First-principles data

* Cu$_2$Ca$_2$Ge$_2$C (space group C2/m): HSE12s calculated bandgap energy 0.00 eV
* delafossite AlCuO$_2$ (space group R$\bar{3}$m), +1.6% strain along the [11$\bar{2}$0] axis, no transverse cell relaxation: GGA-PBEsol calculated bandgap energy 1.90 eV
* CsCl-type AlPd, +1.2% isotropic strain within the (001) plane: SG4 (remark: doubtful: the k-mesh, or the interpolation on it, may be too coarse) strain energy per atom 0.804 meV atom⁻¹, mean biaxial stress (tension positive) 1.153 GPa
* InTe (space group R3m), -3% isotropic strain within the (0001) plane: PBEsol on HSE06 bands + SOC directionally averaged electron mobility at 300 K 222.3 cm²/(V s), electron mobility (strain-plane average, 300 K) 193.4 cm²/(V s), electron mobility μ$_e$ normal to the strain plane at 300 K 280.1 cm²/(V s), directionally averaged hole mobility at 300 K 199.9 cm²/(V s), average hole drift mobility in the plane of strain at 300 K 80.23 cm²/(V s), component of the hole mobility tensor normal to the strained plane at 300 K 439.1 cm²/(V s) [experiment: InTe (I4/mcm): hole mobility = 21 cm²/(V s) (polycrystal, 6.8e+19 carriers per cm³, 295 K, Hall mobility, Hall effect and resistivity)]